First-principles data

Ta2NbPS10 (space group Pmm2, orthorhombic), at 0.5 GPa / PBEsol (remark: doubtful: the cell's symmetry or starting geometry may have kept it from a lower structure) / cell length a 4.516 Å / b lattice parameter 8.578 Å / unit-cell parameter c 7.700 Å / mass per unit volume 4.489 g cm⁻³ / average nearest-neighbor distance ⟨dNN⟩ 2.280 Å / minimum distance from Ta to its nearest neighbors 2.238 Å
CaRu2ZrO6 (space group R32, rhombohedral) / PBEsol / cell length a 5.608 Å / unit-cell parameter c 11.93 Å / mass per unit volume 6.583 g cm⁻³ / average nearest-neighbor distance ⟨dNN⟩ 2.033 Å / minimum distance from Ca to its nearest neighbors 2.197 Å / distance from calcium to the furthest atom in its first coordination sphere 2.197 Å
TaNb2TiCo8 (space group P3m1, trigonal), +1.5% uniaxial strain along [0001] / PBE / cell length a 4.734 Å / unit-cell parameter c 7.818 Å / mass per unit volume 9.697 g cm⁻³ / average nearest-neighbor distance ⟨dNN⟩ 2.489 Å / minimum distance from Ti to its nearest neighbors 2.774 Å / distance from titanium to the furthest atom in its first coordination sphere 2.903 Å
LaCu2InO4 (space group C2/m, monoclinic), +2% biaxial strain in the (001) plane / PBE / cell length a 11.93 Å / b lattice parameter 3.716 Å / unit-cell parameter c 6.147 Å / mass per unit volume 5.552 g cm⁻³ / average nearest-neighbor distance ⟨dNN⟩ 1.958 Å / minimum distance from In to its nearest neighbors 2.191 Å
AgAlSeTe (space group Cc, monoclinic), -1.2% biaxial strain in the (001) plane / PBE / cell length a 8.689 Å / b lattice parameter 8.694 Å / unit-cell parameter c 7.253 Å / mass per unit volume 5.061 g cm⁻³ / average nearest-neighbor distance ⟨dNN⟩ 2.547 Å / minimum distance from Ag to its nearest neighbors 2.678 Å
NaTaN2 (space group R-3m, rhombohedral), +3% biaxial strain in the (0001) plane / PBEsol / cell length a 3.205 Å / unit-cell parameter c 16.73 Å / mass per unit volume 7.769 g cm⁻³ / average nearest-neighbor distance ⟨dNN⟩ 2.231 Å / minimum distance from Ta to its nearest neighbors 2.130 Å / distance from tantalum to the furthest atom in its first coordination sphere 2.130 Å; vs expt.: unstrained NaTaN2 (R-3m): a = 3.13, c = 17.013 Å (293 K, powder X-ray diffraction)
NbWAs2P2 (space group Cm, monoclinic), +1.5% uniaxial strain along [001] / r2SCAN / cell length a 8.924 Å / b lattice parameter 3.302 Å / unit-cell parameter c 7.733 Å / mass per unit volume 8.097 g cm⁻³ / average nearest-neighbor distance ⟨dNN⟩ 2.525 Å / minimum distance from Nb to its nearest neighbors 2.607 Å
Zn5Se3Te2 (space group Imm2), +1% uniaxial strain along [001] / r2SCAN / cell length a 4.126 Å / b lattice parameter 20.63 Å / unit-cell parameter c 5.878 Å / mass per unit volume 5.437 g cm⁻³ / average nearest-neighbor distance ⟨dNN⟩ 2.491 Å / minimum distance from Zn to its nearest neighbors 2.454 Å
FeCoPdNi (space group Pmmm), +1.5% biaxial strain in the (100) plane / PBEsol / cell length a 3.495 Å / b lattice parameter 3.634 Å / unit-cell parameter c 3.747 Å / mass per unit volume 9.767 g cm⁻³ / average nearest-neighbor distance ⟨dNN⟩ 2.521 Å / minimum distance from Ni to its nearest neighbors 2.521 Å
6H-silicon carbide (space group P63mc, hexagonal), +1.5% biaxial strain in the (0001) plane / PBE / cell length a 3.141 Å / unit-cell parameter c 15.14 Å / mass per unit volume 3.087 g cm⁻³ / average nearest-neighbor distance ⟨dNN⟩ 1.903 Å / minimum distance from Si to its nearest neighbors 1.901 Å / distance from silicon to the furthest atom in its first coordination sphere 1.918 Å; vs expt.: unstrained SiC (6H, P63mc): a = 3.081, c = 15.17 Å (300 K); unstrained SiC (α (6H), P63mc): density = 3.2 g/cm³
hexagonal ZIS (space group P63mc, hexagonal) / PBE+D3(BJ) / cell length a 3.883 Å / unit-cell parameter c 24.35 Å / mass per unit volume 4.420 g cm⁻³ / average nearest-neighbor distance ⟨dNN⟩ 2.445 Å / minimum distance from S to its nearest neighbors 2.306 Å / distance from sulfur to the furthest atom in its first coordination sphere 2.712 Å; vs expt.: a = 3.85, c = 24.68 Å (polytype IIb, 300 K); ZnIn2S4 (layered hexagonal): density = 4.38 g/cm³
BaSrZr2O6 (space group Amm2, orthorhombic), +0.8% biaxial strain in the (100) plane / PBE / cell length a 8.370 Å / b lattice parameter 5.993 Å / unit-cell parameter c 6.005 Å / mass per unit volume 5.550 g cm⁻³ / average nearest-neighbor distance ⟨dNN⟩ 2.230 Å / minimum distance from O to its nearest neighbors 2.071 Å
CoPt3Si4 (space group Pm, monoclinic), +0.5% biaxial strain in the (001) plane / r2SCAN / cell length a 5.430 Å / b lattice parameter 3.547 Å / unit-cell parameter c 5.900 Å / mass per unit volume 11.05 g cm⁻³ / average nearest-neighbor distance ⟨dNN⟩ 2.356 Å / minimum distance from Co to its nearest neighbors 2.313 Å
2H-silicon / PBEsol / cell length a 3.824 Å / unit-cell parameter c 6.323 Å / mass per unit volume 2.330 g cm⁻³ / average nearest-neighbor distance ⟨dNN⟩ 2.347 Å / minimum distance from Si to its nearest neighbors 2.347 Å / distance from silicon to the furthest atom in its first coordination sphere 2.365 Å; vs expt.: a = 3.8, c = 6.28 Å (δ-Si, α-La type, decompressed from β-Si); Si (diamond, Fd-3m): density = 2328 kg/m³ (298 K)
InGa2As3 (space group I-4m2), +1.6% biaxial strain in the (001) plane / PBEsol / cell length a 4.164 Å / unit-cell parameter c 17.20 Å / mass per unit volume 5.334 g cm⁻³ / average nearest-neighbor distance ⟨dNN⟩ 2.506 Å / minimum distance from As to its nearest neighbors 2.482 Å / distance from arsenic to the furthest atom in its first coordination sphere 2.616 Å
HfZrCu2Si4 (space group P4mm, tetragonal), -1% biaxial strain in the (001) plane / PBE / cell length a 3.663 Å / unit-cell parameter c 9.124 Å / mass per unit volume 6.906 g cm⁻³ / average nearest-neighbor distance ⟨dNN⟩ 2.538 Å / minimum distance from Hf to its nearest neighbors 2.722 Å / distance from hafnium to the furthest atom in its first coordination sphere 3.028 Å
half-Heusler yttrium palladium bismuthide / PBE / cell length a 6.724 Å / mass per unit volume 8.832 g cm⁻³ / average nearest-neighbor distance ⟨dNN⟩ 2.912 Å; vs expt.: a = 6.638 Å (half-Heusler C1b, powder XRD)
CoCuSbP (space group P3m1, trigonal), +2% biaxial strain in the (11-20) plane / PBE / cell length a 3.727 Å / unit-cell parameter c 5.536 Å / mass per unit volume 7.008 g cm⁻³ / average nearest-neighbor distance ⟨dNN⟩ 2.379 Å / minimum distance from Co to its nearest neighbors 2.265 Å / distance from cobalt to the furthest atom in its first coordination sphere 2.618 Å
Mg3Mn2O6 (space group R-3c) / PBE+U / cell length a 8.827 Å / unit-cell parameter c 10.38 Å
ordered GaTe0.6S0.4 (space group I4/mmm, tetragonal), at 4 GPa / PBE+D3(BJ) / cell length a 3.896 Å / unit-cell parameter c 27.54 Å / mass per unit volume 6.322 g cm⁻³ / average nearest-neighbor distance ⟨dNN⟩ 2.614 Å / minimum distance from Te to its nearest neighbors 2.755 Å / distance from tellurium to the furthest atom in its first coordination sphere 2.793 Å
K3ClI2 (space group P-3m1), +1.2% biaxial strain in the (11-20) plane / r2SCAN / cell length a 4.849 Å / unit-cell parameter c 12.00 Å / mass per unit volume 2.794 g cm⁻³ / average nearest-neighbor distance ⟨dNN⟩ 3.375 Å / minimum distance from K to its nearest neighbors 3.241 Å / distance from potassium to the furthest atom in its first coordination sphere 3.539 Å
Ba3CaV2O9 (space group P63/mmc, hexagonal) / PBE+U / cell length a 5.882 Å / unit-cell parameter c 14.64 Å
CdIn2SnSb4 (space group Cm, monoclinic), +0.75% biaxial strain in the (001) plane / PBEsol / cell length a 15.37 Å / b lattice parameter 4.644 Å / unit-cell parameter c 7.924 Å / mass per unit volume 5.659 g cm⁻³ / average nearest-neighbor distance ⟨dNN⟩ 2.809 Å / minimum distance from Cd to its nearest neighbors 2.777 Å
SrCu2Sb2 (space group P4/nmm, tetragonal), +1% biaxial strain in the (001) plane / r2SCAN / cell length a 4.609 Å / unit-cell parameter c 10.68 Å / mass per unit volume 6.711 g cm⁻³ / average nearest-neighbor distance ⟨dNN⟩ 2.788 Å / minimum distance from Sr to its nearest neighbors 3.422 Å / distance from strontium to the furthest atom in its first coordination sphere 3.903 Å; vs expt.: unstrained SrCu2Sb2 (CaBe2Ge2-type tetragonal, P4/nmm): a = 4.516, c = 10.901 Å (300 K, powder XRD)